Simulation summary

With RS-DDH, we obtain for a Bi dopant on a Sn site in CdNa2SnTe4 (I-4, #82) (1 out of 4) a theoretical largest energy gap near the Fermi level of 0.850 eV, a theoretical HOMO-LUMO gap of 0.767 eV, a cell spin magnetic moment of 1 μ_B and a maximum site-projected spin moment of 0.142 μ_B.
Calculations on PbBrI (R-3m) with DD-PBE0 yield a theoretical largest energy gap near the Fermi level of 3.149 eV and a theoretical HOMO-LUMO gap of 3.149 eV.
With rev-vdW-DF2, we obtain for neutral interstitial F in HfPtS2Se2 (P3m1, #156) (simulation box of 24 atoms) a theoretical largest energy gap near the Fermi level of 0.888 eV and a theoretical HOMO-LUMO gap of 0.000 eV.
Calculations on an I dopant on a Te site in Ag2S3SnTeZn (P1, #1) (1 out of 5) with HSE06 yield a theoretical largest energy gap near the Fermi level of 0.405 eV, a theoretical HOMO-LUMO gap of 0.405 eV and a maximum site-projected spin moment of 0.185 μ_B.
Calculations on delafossite ScCuO2 (R-3m) with BEEF-vdW yield a theoretical largest energy gap near the Fermi level of 2.422 eV and a theoretical HOMO-LUMO gap of 2.422 eV. When it is measured, the optical gap is 3.88 eV (3-layer polytype, powder, UV-vis absorption spectra).
Calculations on a neutral Fe vacancy defect in F7FeNa2Ni (Imma, #74) (simulation box of 44 atoms) with r2SCAN (remark: not the ground state) yield a theoretical largest energy gap near the Fermi level of 0.353 eV and a theoretical HOMO-LUMO gap of 0.000 eV.
Calculations on a neutral Sr-on-Ba antisite defect in B2Ba2O6Sr (C2/m, #12) (simulation box of 33 atoms) with r2SCAN+rVV10 yield a theoretical largest energy gap near the Fermi level of 4.134 eV and a theoretical HOMO-LUMO gap of 4.134 eV.
With HSE06, we obtain for a neutral Cl vacancy defect in ClF2NaSn (P2_1/m, #11) (simulation box of 30 atoms) a theoretical largest energy gap near the Fermi level of 2.246 eV, a theoretical HOMO-LUMO gap of 1.469 eV and a cell spin magnetic moment of 1 μ_B.